Formula & Space group & measured & Functional & B_0 [GPa] \\
\hline
TlAgZnGeS4 & I-4 & - & r²SCAN+rVV10 & 49 \\
rhombohedral LaOF & R-3m & - & r2SCAN meta-GGA & 119 \\
tetragonal DyMn4Al8 & I4/mmm & - & r2SCAN meta-GGA & 97 \\
trigonal Zr4Pt13Au3 & P-3m1 & - & GGA-PBEsol & 237 \\
monoclinic Cs3ZnVSe5 & C2/m & - & r²SCAN+rVV10 & 16 \\
K3CuSnSi3 & Pmn21 & - & r2SCAN meta-GGA & 21 \\
orthorhombic PrC12Br2 & Cmme & - & r²SCAN+rVV10 & 94 \\
cubic Y4Rh3Pd9 & Pm-3m & - & r2SCAN meta-GGA & 143 \\
tetragonal RbGaTe2 & I-42d & - & r²SCAN+rVV10 & 22 \\
Ti5Si2Te2 & Cmce & - & r2SCAN meta-GGA & 109 \\
triclinic Hf6O11(CO3) & P-1 & - & GGA-PBEsol & 115 \\
rhombohedral Na2Y2Hg3 & R-3m & - & r²SCAN+rVV10 & 41 \\
TlLuF6 & R-3 & - & r2SCAN meta-GGA & 8 \\
NaHf2N3 & P-3m1 & - & r2SCAN meta-GGA & 146 \\
trigonal Ni3SiTe5 & P31m & - & DFT-LDA & 57 \\
tetragonal NaLiGa2Te4 & I-4 & - & r²SCAN+rVV10 & 28 \\
monoclinic LiSr2Mg2ScN4 & P21/m & - & r2SCAN meta-GGA & 93 \\
monoclinic V2GeP3 & Cm & - & r2SCAN meta-GGA & 139 \\
monoclinic SiS2 & C2/c & - & r²SCAN+rVV10 & 18 \\
triclinic K18Ni10Sn11O40 & P1 & - & r²SCAN+U & 98 \\
monoclinic HfSnO4 & P2/c & - & r2SCAN meta-GGA & 198 \\
hexagonal ordered W0.75Mo0.25C & P-6m2 & - & r2SCAN meta-GGA & 395 \\
monoclinic ordered Hf0.5Zr0.5O2 & P21 & - & r2SCAN meta-GGA & 197 \\
InNbO4 & P2/c & bulk modulus = 179 GPa (wolframite) & r2SCAN meta-GGA & 182 \\
monoclinic CsScHf3N5 & P2/m & - & r²SCAN+rVV10 & 169 \\
cubic RhAsSe & P213 & - & r²SCAN+rVV10 & 149 \\
tetragonal Ta2O5 & I4/mmm & - & r²SCAN+rVV10 & 86 \\
MoB & I41/amd & bulk modulus = 311 GPa (powder, angle-dispersive X-ray diffraction in a diamond anvil cell) & r2SCAN meta-GGA & 326 \\
orthorhombic La4BiSe3 & Pmmm & - & r²SCAN+rVV10 & 68 \\
tetragonal ErNi6Pt24Pb & P4/mmm & - & r2SCAN meta-GGA & 221 \\
Ti2CBi2 & P-3m1 & - & r²SCAN+rVV10 & 66 \\
rhombohedral Co2TeO6 & R-3 & - & r²SCAN+U+rVV10 & 85 \\